hcp rhenium (space group P6_3/mmc), +1.5% (0001) biaxial strain / PBEsol (remark: without LO-TO splitting) / maximum zone-center phonon frequency (no LO-TO splitting): 108 cm-1
ordered ZrS1.5Se0.5, atomically thin sheet / PBE (remark: doubtful) / ionization energy: 6.25 eV
gold / MS2 / volume per atom: 16.9 Å^3/atom; vs experiment: volume 16.96 Å³/atom (diffraction)
wurtzite AlN (space group P63mc), +2% biaxial strain in the (0001) plane, other dimensions held / GLLB-SC / theoretical direct gap Eg,dir: 5.691 eV; vs experiment: unstrained AlN (wurtzite, P63mc): band gap 6.2 eV (298 K)
defect chalcopyrite CdIn2Se4 (space group I-4) / PBE / mass density: 5.178 g/cm³ / mean NN distance: 2.641 angstrom / a: 5.988 angstrom / lattice parameter c: 11.77 angstrom / shortest In nearest-neighbor distance: 2.633 angstrom; vs experiment: density 5.54 g/cm³ (β), a = 5.81 Å (β, 300 K)
monoclinic Ba2SrSn3O9 (space group P2/m), keeping the Ba2SrTi3O9 lattice / r2SCAN (remark: doubtful) / reciprocal of the direction-averaged inverse hole effective mass: 1.167 m_0
orthorhombic FeCo2Pt (space group Pmm2), uniaxial strain ∥ [010]: +2.4% / LDA (VWN) / magnetic moment: 1.54 μB per atom
monoclinic ZrGeSi2O8 (space group C2/m), +2.4% (001) biaxial strain / GLLB-SC / reciprocal of the direction-averaged inverse hole effective mass: 1.901 m_0
trigonal magnesium tin nitride (space group P3m1), keeping the MgGeN2 lattice / PET-OMat-S (machine-learned potential) (remark: without LO-TO splitting) / maximum zone-center phonon frequency (no LO-TO splitting): 736 cm-1
cubic zirconium disulfide (space group Fm-3m) / PET-OMAD-S (machine-learned potential) / volume per atom: 19.6 Å^3/atom
rhombohedral platinum monogermanide (space group R-3m), keeping the SnGe lattice / LDA / DOS near EF (about ±0.2 eV): 1.263 states/eV per atom
Ga2TeSe (space group R3m), at 4 GPa / SevenNet-0+D3(BJ) (machine-learned potential) / lowest zone-center optical phonon frequency (negative if imaginary): 30.02 cm-1
orthorhombic ordered Hf0.4Zr0.4Ti0.2N (space group Immm) / PET-OMat-S (machine-learned potential) / bulk elastic modulus: 242 GPa
PbGe7 (space group Pmm2) / rSCAN (remark: doubtful: it includes the strain energy of another functional's geometry) / ΔHf: 0.10 eV/atom
hexagonal Mg4Ga2O7 (space group P6_3/mmc) / SevenNet-l3i5 (machine-learned potential) / volume per atom: 11.6 Å^3/atom
trigonal TiSiC2 (space group P3m1), ordered P3m1 structure with 12% unlike-atom pairs / WC (remark: doubtful: it includes the strain energy of another functional's geometry) / configurational energy relative to the ordered P3m1 structure containing 25% unlike pairs: -29.46 meV atom⁻¹
monoclinic ordered In0.75Ga0.25N (space group Pm), -1.5% (001) biaxial strain / PBE / a: 5.573 angstrom / b lattice parameter: 3.431 angstrom / lattice parameter c: 6.139 angstrom / mass density: 6.651 g/cm³ / mean NN distance: 2.064 angstrom / distance from nitrogen to the closest atom in its first coordination shell: 1.955 angstrom
chromium(III) chloride, atomically thin sheet, keeping the CrBr3 lattice / SCAN / magnetic moment: 0.75 μB per atom
Li3AsO4 (space group Pmn21), +1.2% uniaxial strain along [001] / SCAN / electron band mass: 0.60 m_0
Sn2GeSi (space group R3m), -3% uniaxial strain along [0001] / r2SCAN+D3(BJ) / volume per atom: 27.5 Å^3/atom
YTiGe (space group P4/nmm), +2.4% biaxial strain in the (001) plane / PBEsol / (001) out-of-plane strain: -1.540 %
monoclinic Mn2SiTeO7 (space group Cm) / PET-OMat-S (machine-learned potential) / volume per atom: 12.7 Å^3/atom
monoclinic nickel phosphorus trisulfide (space group C2/m) / rVV10 / a: 5.873 angstrom / b lattice parameter: 10.17 angstrom / lattice parameter c: 6.622 angstrom / mass density: 3.264 g/cm³ / mean NN distance: 2.144 angstrom / lattice parameter β (conventional cell): 107.1 °; vs experiment: a = 5.811, b = 10.089, c = 6.628 Å (monoclinic layered, on the paper's own axes)
GaSe, sheet, +1% uniaxial strain along a shortest lattice vector, other dimensions held / HSE06@PBE / ionization energy: 6.26 eV
trigonal ordered Cd0.5Zn0.5Te (space group P3m1), under 6 GPa / PBEsol / change in cell volume: -10.02 %
PbV2O6 (space group C2/m), +1.5% biaxial strain in the (001) plane / rev-vdW-DF2 / a: 15.93 angstrom / b lattice parameter: 3.725 angstrom / lattice parameter c: 9.418 angstrom / mass density: 5.118 g/cm³ / mean NN distance: 1.808 angstrom / distance from vanadium to the closest atom in its first coordination shell: 1.646 angstrom; vs experiment: unstrained PbV2O6 (Pnma): density 5.88 g/cm³
InAsO4 (space group Cmmm) / r2SCAN / volume per atom: 11.0 Å^3/atom
TaWCO (space group P3m1) / PET-OMAD-S (machine-learned potential) (remark: without LO-TO splitting) / maximum zone-center phonon frequency (no LO-TO splitting): 755 cm-1
rhombohedral Cu3CoN (space group R3m), keeping the Ni3CoN lattice / PBE / magnetic moment: 0.09 μB per atom
Ag2ZnSnS4 (space group Pmn21) / SevenNet-0 (machine-learned potential) / G_Hill: 13.60 GPa / isotropic Young's modulus in the Voigt–Reuss–Hill (VRH) scheme: 37.41 GPa / Poisson's ratio (Voigt–Reuss–Hill average): 0.376 / isotropic aggregate VP: 3.846 km s⁻¹ / polycrystalline transverse sound velocity: 1.717 km s⁻¹ / θD^el: 200.6 K
trigonal Cd2MgSe3 (space group P3m1), uniaxial strain ∥ [1-100]: +4.5%, transverse dimensions constant / PET-OMAD-S (machine-learned potential) / ΔE vs. the undeformed cell: 12.11 meV atom⁻¹ / uniaxial tensile stress (negative in compression): 3.111 GPa
hexagonal Au2In (space group P6_3/mmc) / optB88-vdW (remark: doubtful: it includes the strain energy of another functional's geometry) / ΔHf: -0.05 eV/atom